Calculated properties

Crystal & Symmetry & Case & Functional & Remark & Result & expt. \\
\hline
rhombohedral AuMg$_2$N & R3m, #160 & - & DFT (r2SCAN) & - & density 7.542 g/cm³; mean distance to the nearest neighbour 2.299 Å; lattice constant a 3.181 Å; lattice constant c 19.57 Å; mean distance from the Mg site to its 3 nearest neighbours 2.108 Å & - \\
HfZrSe$_2$Te$_2$ & #10 & - & r²SCAN+D3(BJ) & - & volume 28.3 Å³/atom & - \\
SrLiBi & #194 & - & optB88-vdW & - & elastic constant C13 17.67 GPa; elastic constant C33 45.41 GPa; elastic constant C44 27.92 GPa; Poisson's ratio (Hill average) 0.174; longitudinal speed of sound in a polycrystal 3.450 km/s; transverse speed of sound in a polycrystal 2.166 km/s & - \\
In2BiTe & R-3m & - & DFT-PBEsol & - & lowest optical phonon at the zone centre (negative if imaginary) 69.38 cm⁻¹ & - \\
CsTlCaBrI$_3$ & #44 & - & HISS & without LO-TO splitting & highest zone-center phonon frequency 228 cm-1 & - \\
ScSF & #129 & - & hybrid DFT (HSE06) & - & calculated band gap 1.64 eV & - \\
BaPt$_4$Ga & #216 & - & PET-OMat-S (machine-learned potential) & - & volume 20.0 Å³/atom & - \\
BaSrCaS$_3$ & #12 & - & MACE-MPA-0+D3(BJ) (machine-learned potential) & - & shear modulus (Hill average) 31.48 GPa; Young's modulus (Hill average) 78.09 GPa; highest zone-centre vibration of the computed cell 284.7 cm⁻¹; energy of mixing from Ba2CaS3 and Sr2CaS3 in the P-3m1 structure 17.53 meV/atom; Poisson's ratio (Hill average) 0.240; longitudinal speed of sound in a polycrystal 5.013 km/s & - \\
Bi$_2$OS$_2$ & #129 & (110) plane strained biaxially by +3% & rVV10 & - & lowest optical phonon at the zone centre (negative if imaginary) -90.40 cm⁻¹ & - \\
ZrPtGe & #187 & - & DFT-PBEsol & - & volume 16.8 Å³/atom & ZrPtGe (Pnma): volume 16.91 Å³/atom (295 K, diffraction) \\
NaH & Fm-3m & - & DFT (LDA) & - & volume 12.9 Å³/atom & volume 14.53 Å³/atom (diffraction) \\
Mg2NiCu & P4/mmm & - & rMS-RPBEl & - & volume 14.9 Å³/atom & - \\
TiWV$_2$Ge$_2$ & #99 & - & DFT (r2SCAN) & - & volume 14.6 Å³/atom & - \\
ScCoAgZn & #44 & - & r²SCAN+rVV10 & - & net magnetic moment 0.28 μB/atom & - \\
CaPtPb$_2$O$_6$ & #65 & at 5 gigapascals & PET-OMat-S (machine-learned potential) & - & lowest optical phonon at the zone centre (negative if imaginary) 71.56 cm⁻¹ & - \\
MgRuPdIn & #216 & (111) plane strained biaxially by -2.4% & DFT-PBEsol & - & lowest optical phonon at the zone centre (negative if imaginary) 157.4 cm⁻¹ & - \\
Mo$_3$Mn$_3$Ir$_3$SiGe$_2$ & #44 & - & DFT-PBEsol & doubtful & net magnetic moment 0.53 μB/atom & - \\
CdZn$_3$SeTe$_3$ & #38 & (010) plane strained biaxially by +0.5% & DFT (LDA) & - & volume 27.5 Å³/atom & - \\
In3Al2P3As2 & Imm2 & - & GFN1-xTB (tight binding) & - & lowest optical phonon at the zone centre (negative if imaginary) 24.79 cm⁻¹ & - \\
Sc$_2$NS & #160 & - & DFT (r2SCAN) & - & formation energy -2.08 eV/atom & - \\
BaGeF & #166 & - & vdW-DF-cx & - & calculated band gap 0.00 eV & - \\
Ti$_2$TaNbC$_4$ & #25 & - & DFT-PBEsol & - & volume 10.5 Å³/atom & - \\
Cu$_2$Sn & #164 & - & PET-OMAD-S (machine-learned potential) & doubtful & volume 15.4 Å³/atom & - \\
LiK2AgO2 & I4/mmm & - & PET-OMat-S (machine-learned potential) & without LO-TO splitting & highest zone-center phonon frequency 790 cm-1 & - \\
Mg$_3$CdO$_4$ & #156 & - & SevenNet-l3i5+D3(BJ) (machine-learned potential) & - & bulk modulus 112 GPa & - \\
BaLaCu$_2$Ge$_2$ & #164 & - & DFT-PBEsol & - & bulk modulus 66 GPa & - \\
Mg$_3$Ga$_3$Si$_2$TaO$_{14}$ & #150 & - & DFT (r2SCAN) & - & volume 11.0 Å³/atom & - \\
CoNi5 & P4/mmm & +1.6% uniaxial strain along [110] & DFT-PBEsol & - & lowest optical phonon at the zone centre (negative if imaginary) 112.1 cm⁻¹ & - \\
ZnTiF$_6$ & #148 & - & r²SCAN+D3(BJ)-ATM & - & volume 12.5 Å³/atom & - \\
MoSeTe & #186 & - & rVV10 & - & formation energy -0.20 eV/atom & - \\
Ag3In2GaTe6 & C2 & - & SevenNet-0 (machine-learned potential) & - & lowest optical phonon at the zone centre (negative if imaginary) 31.15 cm⁻¹ & - \\
K$_3$In$_2$Br$_5$ & #139 & - & CAM-B3LYP & without LO-TO splitting & highest zone-center phonon frequency 135 cm-1 & - \\